According to DFT-r2SCAN, MgHg3S3Te in Pmn21 (remark: without LO-TO splitting) has a highest-frequency Γ mode without LO–TO splitting of 339 1/cm.

At the DFT-HSE06 level, ordered Ge0.125Si0.875 in R3m shows a theoretical band-gap energy of 1.08 eV.

At the r2SCAN+rVV10 level, Cu3AlGa2S6 in C2/m (remark: doubtful: it includes the strain energy of another functional's geometry) shows a ΔH_f of -0.64 eV per atom.

At the DFT (LDA) level, ordered Ba0.25Sr0.75S in P4/mmm shows a Debye temperature from elastic constants of 317.4 K.

At the r2SCAN+SOC level, Zr2TiNbN4 in P3m1 shows an average volume per atom of 11.1 Å3/atom.

At the DFT-HSE06 level, Ga2Al2As3Sb in Cmm2 shows an average volume per atom of 24.4 Å3/atom.

According to DFT-PBEsol, LiTlS in P3m1 has a static dielectric constant κ of 15.6.

At the WC level, Ti3ZnC2 MAX phase shows a theoretical band-gap energy of 0.00 eV.

According to DFT-PBEsol, matlockite (PbFCl) has an average volume per atom of 19.8 Å3/atom. Experimentally, PbFCl (P4/nmm) has a volume of 20.31 Å³/atom (diffraction).

At the r2SCAN+SOC level, Zn2ZrN2 in P-3m1 shows an average volume per atom of 12.6 Å3/atom.

At the HISS level, Al2Ga2P2BiSb in Pmm2 shows a theoretical minimum direct band gap of 0.938 eV, a G_VRH of 43.45 GPa, an E_VRH of 108.3 GPa, a Poisson's ratio (Voigt–Reuss–Hill average) of 0.247, a v_L (polycrystal) of 5.117 km s⁻¹ and a v_t (polycrystal) of 2.967 km s⁻¹.

According to TM, Sc2IrPd in Cmmm has an average volume per atom of 17.1 Å3/atom.